We ran hybrid DFT (HSE06) on Al replacing Ge (Al_Ge) in In2Na2GeSe6 (Cc) (substitution level 1/4) and found that its theoretical largest energy gap near the Fermi level is 1.571 eV, its theoretical E_LUMO − E_HOMO is 0.777 eV, its total spin moment m_s of the cell is 1 μB and its max. atomic spin moment m_s is 0.270 μB. In the lab, undoped In2Na2GeSe6 (Cc) shows a band gap of 2.47 eV (powder, UV-vis-NIR diffuse reflectance). When a neutral Zn-on-Cd antisite (next to 4 S) in CdZn3S3Se (P3m1) (48-atom cell) is calculated with DFT (r2SCAN), the theoretical largest energy gap near the Fermi level is 1.259 eV and the theoretical E_LUMO − E_HOMO is 1.259 eV. We ran hybrid DFT (HSE06) on Zn7MgS4Se4 (Cm) and found that its theoretical largest energy gap near the Fermi level is 2.765 eV and its theoretical E_LUMO − E_HOMO is 2.765 eV. We ran DFT-PBEsol on a neutral Na vacancy in Na2ThF6 (P-31m) (27-atom cell) and found that its theoretical largest energy gap near the Fermi level is 6.989 eV and its theoretical E_LUMO − E_HOMO is 0.000 eV. When Al replacing Ge (Al_Ge) in GeSi6 (R-3m) (substitution level 1/8) is calculated with DFT (r2SCAN) (remark: doubtful), the theoretical largest energy gap near the Fermi level is 0.405 eV. When Zn4CdS2Se3 (Imm2) is calculated with hybrid DFT (HSE06), the theoretical largest energy gap near the Fermi level is 2.236 eV and the theoretical E_LUMO − E_HOMO is 2.236 eV. We ran DFT (LDA) on Ag substituting for Ge in MgGeP2 (I-42d) (12.5% Ag) and found that its theoretical largest energy gap near the Fermi level is 1.165 eV and its theoretical E_LUMO − E_HOMO is 0.000 eV. Experiment gives undoped MgGeP2 (sphalerite, F-43m) a band gap of 2.0 eV. When delafossite CuLaO2 (R-3m) is calculated with DSH, the theoretical largest energy gap near the Fermi level is 4.772 eV and the theoretical E_LUMO − E_HOMO is 4.772 eV.